Calculated properties

Task: estimate the BLYP result for monoclinic indium orthotantalate.
Answer: single-crystal elastic constant C33 272 GPa, single-crystal elastic constant C44 72.6 GPa and single-crystal elastic constant C66 54.6 GPa

Q: What does GGA-PBEsol give for dipotassium tetracyanozincate (K2Zn(CN)4) (No. 227)?
A: The single-crystal elastic constant C33 is 26.0 GPa, the single-crystal elastic constant C44 is 3.8 GPa and the single-crystal elastic constant C66 is 3.8 GPa.

Q: What does HSEsol give for rock-salt YbS (Fm-3m)?
A: The single-crystal elastic constant C33 is 157 GPa, the single-crystal elastic constant C44 is 37.4 GPa and the single-crystal elastic constant C66 is 37.4 GPa.

Q: What does r²SCAN+rVV10 give for perovskite potassium trifluoronickelate (No. 221)?
A: The single-crystal elastic constant C33 is 182 GPa, the single-crystal elastic constant C44 is 39.5 GPa and the single-crystal elastic constant C66 is 39.5 GPa.

Q: What does rev-vdW-DF2 give for AgAuTe4 (No. 13)?
A: The single-crystal elastic constant C33 is 91.9 GPa, the single-crystal elastic constant C44 is 17.1 GPa and the single-crystal elastic constant C66 is 32.7 GPa.

Q: What does r²SCANh give for zirconium(IV) silicate (ZrSiO4) (No. 141)?
A: The single-crystal elastic constant C33 is 493 GPa, the single-crystal elastic constant C44 is 113 GPa and the single-crystal elastic constant C66 is 49.9 GPa.
Measurements on it find a C33 of 490.8 GPa (single crystal, 295 K, adiabatic), a C44 of 113.5 GPa (zircon, 293 K, resonant ultrasound spectroscopy) and a C66 of 48.92 GPa (zircon, 293 K, resonant ultrasound spectroscopy).

Task: estimate the r²SCAN result for Sr2Co2O5 (No. 46).
Answer: single-crystal elastic constant C33 191 GPa, single-crystal elastic constant C44 49.6 GPa and single-crystal elastic constant C66 56.4 GPa

Task: estimate the LDA result for alpha-PbAlO(BO3).
Answer: single-crystal elastic constant C33 162 GPa, single-crystal elastic constant C44 95.0 GPa and single-crystal elastic constant C66 61.4 GPa

Task: estimate the revPBE+D3 result for fcc Ca (Fm-3m).
Answer: single-crystal elastic constant C33 22.5 GPa, single-crystal elastic constant C44 13.9 GPa and single-crystal elastic constant C66 13.9 GPa
Measurements on it find a C44 of 16.3 GPa (fcc, single crystal, 295 K).

Q: What does r²SCAN+D4 give for CsH2PO4 (P21/m)?
A: The single-crystal elastic constant C33 is 40.4 GPa, the single-crystal elastic constant C44 is 10.3 GPa and the single-crystal elastic constant C66 is 10.1 GPa.

Q: What does r²SCANh give for hexagonal close-packed elemental thallium?
A: The single-crystal elastic constant C33 is 60.9 GPa, the single-crystal elastic constant C44 is 9.1 GPa and the single-crystal elastic constant C66 is 5.9 GPa.
In experiments on it, the C33 is 52.8 GPa (single crystal, 300 K, ultrasonic pulse-echo), the C44 is 7.3 GPa (hexagonal, single crystal, 298 K, adiabatic) and the C66 is 2.7 GPa (hexagonal, single crystal, 298 K).

Task: estimate the r²SCAN+rVV10 result for TiFe (No. 221).
Answer: single-crystal elastic constant C33 434 GPa, single-crystal elastic constant C44 95.2 GPa and single-crystal elastic constant C66 95.2 GPa
When TiFe (Pm-3m) is measured, the C44 is 74.9 GPa (B2 (CsCl type), ultrasonic resonance and velocity).

Task: estimate the revTPSS result for α-BiB3O6 (C2).
Answer: single-crystal elastic constant C33 120 GPa, single-crystal elastic constant C44 6.2 GPa and single-crystal elastic constant C66 65.6 GPa

Q: What does r²SCAN give for perovskite potassium trifluoromagnesate (No. 221)?
A: The single-crystal elastic constant C33 is 149 GPa, the single-crystal elastic constant C44 is 50.2 GPa and the single-crystal elastic constant C66 is 50.2 GPa.
Measurements on KMgF3 (Pm-3m) find a C44 of 50 GPa (298 K, ultrasonic pulse superposition).

Task: estimate the RPBE result for matlockite-type lead bromide fluoride (remark: it relaxed far from the starting structure).
Answer: single-crystal elastic constant C33 2.1 GPa, single-crystal elastic constant C44 0.6 GPa and single-crystal elastic constant C66 14.1 GPa

Task: estimate the revPBE result for tetragonal zinc(II) fluoride.
Answer: single-crystal elastic constant C33 168 GPa, single-crystal elastic constant C44 29.3 GPa and single-crystal elastic constant C66 64.8 GPa
In the lab, ZnF2 (P42/mnm) shows a C33 of 192.2 GPa, a C44 of 39.5 GPa and a C66 of 80.7 GPa.

Task: estimate the GGA-PBE result for strontium metagermanate (SrGeO3) (No. 221).
Answer: single-crystal elastic constant C33 277 GPa, single-crystal elastic constant C44 138 GPa and single-crystal elastic constant C66 138 GPa

Q: What does BEEF-vdW give for LaPdBi (F-43m)?
A: The single-crystal elastic constant C33 is 110 GPa, the single-crystal elastic constant C44 is 26.1 GPa and the single-crystal elastic constant C66 is 26.1 GPa.

Task: estimate the OFR2 result for 1T-titanium(IV) selenide.
Answer: single-crystal elastic constant C33 30.4 GPa, single-crystal elastic constant C44 11.3 GPa and single-crystal elastic constant C66 44.1 GPa
Measurements on it find a C33 of 39 GPa, a C44 of 14.3 GPa and a C66 of 39 GPa (trigonal, single crystal, inelastic neutron scattering).

Task: estimate the RPBE result for chalcopyrite ZnGeAs2 (I-42d).
Answer: single-crystal elastic constant C33 86.3 GPa, single-crystal elastic constant C44 45.8 GPa and single-crystal elastic constant C66 44.6 GPa

Q: What does r²SCANh give for wurtzite GaN (P63mc)?
A: The single-crystal elastic constant C33 is 411 GPa, the single-crystal elastic constant C44 is 101 GPa and the single-crystal elastic constant C66 is 118 GPa.
As measured, GaN (P63mc) has a C33 of 398 GPa (wurtzite), a C44 of 101 GPa (wurtzite) and a C66 of 123 GPa (give or take 10).

Q: What does SCAN give for reedmergnerite (NaSi3BO8)?
A: The single-crystal elastic constant C33 is 118 GPa, the single-crystal elastic constant C44 is 61.5 GPa and the single-crystal elastic constant C66 is 40.4 GPa.

Q: What does BEEF-vdW give for strontianite (SrCO3) (Pnma)?
A: The single-crystal elastic constant C33 is 90.4 GPa, the single-crystal elastic constant C44 is 31.4 GPa and the single-crystal elastic constant C66 is 22.2 GPa.

Q: What does rVV10 give for half-Heusler titanium cobalt antimonide?
A: The single-crystal elastic constant C33 is 248 GPa, the single-crystal elastic constant C44 is 65.7 GPa and the single-crystal elastic constant C66 is 65.7 GPa.

Q: What does r²SCAN+D3 give for GdPdBi (F-43m)?
A: The single-crystal elastic constant C33 is 146 GPa, the single-crystal elastic constant C44 is 42.6 GPa and the single-crystal elastic constant C66 is 42.6 GPa.

Q: What does r²SCAN0 give for YCrO4 (I41/amd)?
A: The single-crystal elastic constant C33 is 347 GPa, the single-crystal elastic constant C44 is 55.5 GPa and the single-crystal elastic constant C66 is 17.5 GPa.

Q: What does revTPSS give for cubic Hf3N4 (I-43d)?
A: The single-crystal elastic constant C33 is 473 GPa, the single-crystal elastic constant C44 is 152 GPa and the single-crystal elastic constant C66 is 152 GPa.

Task: estimate the PBE+D3 result for vanadium aluminium carbide MAX phase.
Answer: single-crystal elastic constant C33 352 GPa, single-crystal elastic constant C44 166 GPa and single-crystal elastic constant C66 139 GPa

Q: What does vdW-DF2 give for B3 aluminium antimonide?
A: The single-crystal elastic constant C33 is 67.1 GPa, the single-crystal elastic constant C44 is 34.5 GPa and the single-crystal elastic constant C66 is 34.5 GPa.
Experimentally, AlSb (F-43m) has a C44 of 40.76 GPa (zinc blende, 300 K).

Q: What does PBE+D3 give for Ti3AlC2 (P63/mmc)?
A: The single-crystal elastic constant C33 is 320 GPa, the single-crystal elastic constant C44 is 133 GPa and the single-crystal elastic constant C66 is 148 GPa.

Task: estimate the r²SCAN+D3 result for calcite-type zinc(II) carbonate.
Answer: single-crystal elastic constant C33 169 GPa, single-crystal elastic constant C44 47.7 GPa and single-crystal elastic constant C66 76.9 GPa

Q: What does r²SCAN give for scheelite lutetium lithium fluoride?
A: The single-crystal elastic constant C33 is 183 GPa, the single-crystal elastic constant C44 is 42.7 GPa and the single-crystal elastic constant C66 is 22.3 GPa.